First-principles data

| compound | space group | system | theory | remark | result | experiment |
|---|---|---|---|---|---|---|
| rock-salt magnesium selenide | Fm-3m, cubic | - | GW (G0W0 from PBEsol) | - | calculated band gap 2.87 eV | MgSe (zincblende, F-43m): band gap 4.0 eV |
| antifluorite Na2Se | Fm-3m | -1.5% uniaxial strain along [001] | rSCAN | - | calculated smallest direct gap 2.602 eV | - |
| fluorite cadmium(II) fluoride | Fm-3m, cubic | at 9 GPa | WC | - | volume 12.2 Å³ per atom | CdF2 (Fm-3m) at ambient pressure: volume 13.03 Å³/atom (diffraction) |
| Ag-In compound Ag2In3 | P-3m1, trigonal | - | DFT-PBEsol | - | energy of formation 0.00 eV per atom | - |
| Sr4S3O | Pm-3m | - | PET-OMAD-S (machine-learned potential) | - | volume 24.6 Å³ per atom | - |
| Sr3CaS4 (strontium calcium sulfide) | Pm-3m, cubic | - | DFT-PBEsol | - | volume 25.6 Å³ per atom | - |
| B2 AgMg | Pm-3m, cubic | +4.5% biaxial (001) strain at constant perpendicular cell length | DFT (LDA) | - | calculated band gap 0.00 eV | unstrained AgMg (Pm-3m): band gap 0 eV (metallic, no gap) |
| La-Cu compound LaCu2 | P6/mmm, hexagonal | - | DFT (LDA) | - | elastic constant C13 64.26 GPa; elastic constant C33 85.11 GPa; elastic constant C44 25.44 GPa; Poisson's ratio (Hill average) 0.387; longitudinal speed of sound in a polycrystal 3.792 km/s; transverse speed of sound in a polycrystal 1.629 km/s | - |
| wurtzite boron arsenide | - | - | DFT-PBEsol | without LO-TO splitting | top optical phonon 702 cm⁻¹ | BAs (zinc blende, F-43m): highest zone-centre phonon 697.7 cm⁻¹ (single crystal, Raman spectroscopy) |
| antifluorite magnesium stannide | Fm-3m, cubic | under biaxial strain of +1.5% in the (001) plane | DFT-r2SCAN | - | volume 26.3 Å³ per atom | unstrained Mg2Sn (Fm-3m): volume 25.80 Å³/atom (diffraction) |
| Nb-Pd compound NbPd2 | Immm, orthorhombic | - | DFT-PBEsol | without LO-TO splitting | top optical phonon 200 cm⁻¹ | - |
| B3 zinc(II) oxide | - | under biaxial strain of -2% in the (111) plane | DFT-PBEsol | - | lattice constant a 4.519 Å; density 5.864 g/cm³; mean distance to the nearest neighbour 1.956 Å; shortest distance from O to its first shell of neighbours 1.956 Å; longest distance from O to its first shell of neighbours 1.958 Å; strain normal to the (111) plane 1.834 % | unstrained ZnO (phase not stated): density 5606 kg/m³ (hexagonal); unstrained ZnO (zinc-blende, F-43m): a = 4.47 Å |